formula & space group & case & method & remark & result & measured \\
\hline
W$_2$NiPt & No. 47 & - & LAK & doubtful: it includes the strain energy of another functional's geometry & ΔH$_f$ 0.04 eV per atom & - \\
Hf$_2$PtS$_2$Se$_4$ & No. 8 & - & LAK & doubtful & hole effective mass (harmonic mean over directions) 0.453 m0 & - \\
ordered Cs$_{0.5}$Na$_{1.5}$S & No. 115 & - & optB88-vdW & - & hole effective mass (harmonic mean over directions) 1.601 m0 & - \\
CF$_4$ & No. 15 & - & r²SCAN+D3(BJ) & doubtful & cell volume per atom 12.6 Å3/atom & volume 13.32 Å³/atom (diffraction) \\
In$_2$B$_2$PSb$_3$ & No. 115 & - & DFT-LDA & doubtful: it includes the strain energy of another functional's geometry & ΔH$_f$ 0.28 eV per atom & - \\
LiCa$_2$AgCl$_6$ & No. 146 & biaxially strained by +2% in the (0001) plane, cell otherwise fixed & hybrid DFT (HSE06) & - & mean distance to the closest neighbouring atom 2.613 Å; minimum first-shell distance around Cl 2.524 Å; largest Cl–ligand distance in the first coordination shell 3.223 Å & - \\
La$_3$Cu$_4$Sn$_4$ & No. 217 & - & hybrid DFT (HSE06) & - & theoretical E$_g$ 0.00 eV & - \\
HfTi3S8 & C2/m & - & MACE-MPA-0 (machine-learned potential) & doubtful: it relaxed to a cell whose proportions differ from the given one's by over 8% & cell volume per atom 20.4 Å3/atom & - \\
SnGe$_2$C$_4$Si & No. 121 & - & hybrid DFT (HSE06) & - & cell volume per atom 12.3 Å3/atom & - \\
Ba$_2$SnSTe$_2$Se & No. 71 & - & PET-MAD-S 1.6 (machine-learned potential) & - & cell volume per atom 34.0 Å3/atom & - \\
wadsleyite (Mg2SiO4) & Imma & at 20 GPa & DFT (PBEsol) & - & cell volume per atom 8.8 Å3/atom & Mg2SiO4 (Imma) at ambient pressure: volume 9.61 Å³/atom (diffraction) \\
WFeRu6 & P4/mmm & - & MACE-MPA-0 (machine-learned potential) & not the ground state & ΔH$_f$ 0.08 eV per atom & - \\
NiNb$_4$ & No. 12 & - & DFT (r2SCAN) & - & ρ 8.669 g/cm3; mean distance to the closest neighbouring atom 2.690 Å; lattice parameter along the a axis 13.24 Å; cell length b 4.626 Å; unit cell dimension c 2.715 Å; β (conventional cell) 97.50 degrees & - \\
austenite (Fe) & - & uniaxial strain ε = -0.5% along [110] & AM05 & - & D(E) averaged from about 0.2 eV below to about 0.2 eV above E$_F$ 1.205 states/eV per atom; mean Fermi velocity ⟨v$_F$⟩ 3.166 10⁵ m/s; spin polarization near E$_F$ -4.70 %; maximum site-projected spin moment 2.335 μ_B; strain energy -26.73 meV atom⁻¹; uniaxial stress (tension positive) 12.02 GPa & unstrained Fe (fcc, Fm-3m): ordered moment 0.7 μB (for Fe, metastable fcc phase) \\
Cu$_2$ZnSnSeTe$_3$ & No. 40 & - & DFT (r2SCAN) & - & ρ 5.880 g/cm3; mean distance to the closest neighbouring atom 2.529 Å; lattice parameter along the a axis 8.536 Å; cell length b 8.493 Å; unit cell dimension c 12.04 Å; mean distance d$_{avg}$ of the 4 nearest atoms from the Zn site 2.618 Å & - \\
V2MoSe6 & P-6m2 & - & r²SCAN+rVV10 & - & maximum site-projected spin moment 1.120 μ_B & - \\